First-principles data

## damiaoite (PtIn2)
PBEsol results
bulk modulus: 108 GPa

## WNi3 (space group P4/mmm)
PET-OMat-S (machine-learned potential) results
formation energy: 0.05 eV per atom

## cubic cadmium selenide (space group F-43m)
SCAN results
volume: 28.7 Å³ per atom
expt.: CdSe (P63mc): volume 28.05 Å³/atom (diffraction)

## WNbSe4 (space group P-6m2)
r2SCAN+D3(BJ) results
density of states within about 0.4 eV of the Fermi level: 0.395 states/eV per atom

## ordered Al2Se1.5S0.5Te (space group Cm)
PBEsol results
mean electron effective mass: 0.37 electron masses

## Ti3Sn (space group Pmmn)
PBEsol results
formation energy: -0.34 eV per atom

## Co5Pd (space group P-6m2)
SevenNet-l3i5 (machine-learned potential) results
formation energy: 0.01 eV per atom

## TiCo2Al2 (space group R3m)
MACE-MPA-0 (machine-learned potential) results
formation energy: -0.21 eV per atom

## ordered In0.5Ga0.5As (space group P3m1), 2/2 superlattice
r²SCAN results
elastic Debye temperature: 284.7 K

## TiPdGe (space group Pnma)
PBEsol results
volume: 15.2 Å³ per atom
expt.: TiPdGe (P-62m): volume 15.52 Å³/atom (293 K, diffraction)

## Co8N (space group Fm-3m)
LDA results
density of states within about 0.4 eV of the Fermi level: 1.086 states/eV per atom
spin polarisation near the Fermi level: -50.34 %
largest spin moment on one atom: 1.801 μB

## TaTi (space group P4/mmm), 3/3 superlattice
PBEsol results
volume: 17.1 Å³ per atom

## Ba3STeSe (space group P2/c), 2/2 superlattice
r²SCAN results
volume: 37.8 Å³ per atom

## LaAgO3 (space group Ama2)
PBEsol0 results
onset of strong absorption (10 per μm): 3.729 eV
reflectance at 589 nm: 16.48 %
refractive index at 589 nm: 2.366
extinction coefficient at 589 nm: 0.000
refractive index at 193 nm: 1.462
extinction coefficient at 193 nm: 1.053

## TiCrAu10 (space group Pmmm), 1/1 superlattice
PBEsol+DMFT results
largest lasting moment of a d shell in the paramagnet: 4.459 μB
largest instantaneous moment of a d shell: 4.525 μB

## Sr4CdInSi2 (space group Pmm2), 1/1 superlattice
r²SCAN results
density: 4.115 g/cm³
mean distance to the nearest neighbour: 3.064 Å
lattice constant a: 4.488 Å
lattice constant b: 4.749 Å
lattice constant c: 12.00 Å
mean distance from In to its 2 nearest neighbours: 2.767 Å